Computed values

According to PBE+U, La₂MnFeO₆ (Fm-3m) has a density of states within about 0.2 eV of the Fermi level of 0.327 states/eV per atom, a spin polarisation near the Fermi level of -16.29 % and a largest spin moment on one atom of 4.024 μB.

At the PBE level, PtAgCu2 (R-3m) shows a volume of 14.5 Å³/atom.

When unstrained Cr2O3 (corundum, R-3c) is measured, the ordered moment is 2.76 μB (for Cr, extrapolated to 0 K). According to PBEsol, corundum-type chromium(III) oxide (-1.5% [0001] uniaxial strain) has a largest spin moment on one atom of 2.529 μB, an energy relative to the unstrained cell of 1.266 meV/atom and a uniaxial stress, positive in tension of -2.748 GPa.

At the PBE level, HfTaAlC (P-3m1) (remark: doubtful: it includes the strain energy of another functional's geometry) shows an energy of formation of -0.62 eV/atom.

Experiment gives K2SnBr6 (P21/c) a formation enthalpy of -1214 kJ/mol (at 298 K, by solution calorimetry). According to r2SCAN, monoclinic potassium hexabromostannate has an energy of formation of -1.49 eV/atom.

At the PBE level, PdNi₃Si₄ (Amm2) shows a density of states within about 0.2 eV of the Fermi level of 0.277 states/eV per atom.

Experimentally, CrSi2 (P6422) at ambient pressure has a volume of 12.02 Å³/atom (diffraction). At the PBE level, hexagonal chromium disilicide (under 1.5 GPa) shows a volume of 11.8 Å³/atom.

According to PBE, GaVO₄ (gallium vanadate) (I-4m2) (remark: doubtful) has a mean electron mass of 0.44 m_e.

At the PBEsol level, a 2D form of BiSbSe₃ (-2% uniaxial strain along the shortest lattice vector) shows an electron affinity of 4.92 eV.

According to HSE06@PBE, InGaAl₄P₆ (C222) (-1.5% [010] uniaxial strain) has a calculated band gap of 2.23 eV.

Experimentally, unstrained AlAs (zincblende, F-43m) has a static permittivity of 10.1 (300 K). According to PBEsol, zinc-blende AlAs (F-43m) (+1.5% biaxial strain in the (001) plane) has a static permittivity of 11.7.

At the r2SCAN level, SnSi3 (R3m) (+1.5% uniaxial strain along [11-20]) shows an energy relative to the unstrained cell of 2.138 meV/atom and a uniaxial stress, positive in tension of 1.926 GPa.

At the PET-OMat-S (machine-learned potential) level, Ta₃SiC₄ (P-43m) (remark: without LO-TO splitting) shows a top optical phonon of 692 cm-1.

According to PBE+D3(BJ), β-sodium disulfide (P6₃/mmc) (-1% [0001] uniaxial strain) has a calculated smallest direct gap of 1.303 eV.

At the HSEsol level, a 2D form of TlGaSSe (remark: doubtful) shows an ionization energy of 5.82 eV.

According to r2SCAN, NiNbMo2 (Fm-3m) (on the lattice of TiNbMo2) has a bulk modulus of 156 GPa.

At the Stillinger-Weber (force field) level, ordered Cd₀.₈Zn₀.₂S₀.₄Te₀.₆ (R3m) shows a shear modulus (Hill average) of 24.48 GPa, a Young's modulus (Hill average) of 62.99 GPa, an elastic constant C11 of 81.22 GPa, an elastic constant C12 of 31.91 GPa, an elastic constant C13 of 31.32 GPa and an elastic constant C33 of 91.36 GPa.

According to r2SCAN, YPdInO₄ (I4mm) (remark: doubtful) has a hole mass (harmonic mean over directions) of 1.786 m_e.

At the r2SCAN level, In₃PAs₂ (P3m1) shows a density of 5.275 g/cm³, a mean distance to the nearest neighbour of 2.600 Å, a lattice constant a of 4.271 Å, a lattice constant c of 10.47 Å and a mean distance from the As site to its 4 nearest neighbours of 2.631 Å.

According to PW91, antifluorite lithium telluride (under 1 GPa) has a calculated band gap of 2.46 eV.

According to PBEsol, CoRu (R-3m) (remark: not the ground state) has a density of 11.21 g/cm³, a mean distance to the nearest neighbour of 2.541 Å, a lattice constant a of 2.579 Å, a lattice constant c of 12.35 Å and a mean distance from the Ru site to its 12 nearest neighbours of 2.560 Å.

In experiments on LaScO3 (Pnma) at ambient pressure, the band gap is 6.0 eV (onset of optical conductivity). According to HSE06, LaScO3 (P3m1) (at 4 GPa) has a calculated band gap of 5.23 eV.

According to HSE06@PBE, spinel MgRh2O4 (Fd-3m) has a calculated smallest direct gap of 2.989 eV.

At the MACE-MPA-0 (machine-learned potential) level, ordered Sr₀.₅Ca₀.₅ZrO₃ (P4/mmm) (remark: without LO-TO splitting) shows a top optical phonon of 798 cm-1.

According to PBE, ordered Mg₀.₅Zn₀.₅Se (P3m1) (-1% [1-100] uniaxial strain) has a lattice constant a of 4.120 Å, a lattice constant c of 6.800 Å, a density of 4.084 g/cm³, a mean distance to the nearest neighbour of 2.508 Å, a shortest distance from Se to its first shell of neighbours of 2.485 Å and a longest distance from Se to its first shell of neighbours of 2.607 Å.

At the rVV10 level, HfPdTe₄ (P2/m) (remark: without LO-TO splitting) shows a top optical phonon of 167 cm-1.

At the PBE+D3(BJ) level, BiS2 (C2/m) (-1% biaxial strain in the (001) plane) shows a volume of 22.9 Å³/atom.

According to PET-OMat-S (machine-learned potential), PtPdIr₂Si₄ (Pm) has a volume of 14.9 Å³/atom.

At the r2SCAN level, Ta2S5 (Cmmm) shows a longest distance from S to its first shell of neighbours of 2.539 Å.

According to rev-vdW-DF2, Ge₂Sb₂S₅ (P-3m1) has a volume of 22.3 Å³/atom.

According to PBEsol, ordered Si₀.₅Sn₀.₅ (Imm2) has a volume of 26.8 Å³/atom.

At the PBE level, La₃Mn₂Sn₇ (P2/m) shows an energy of formation of -0.45 eV/atom.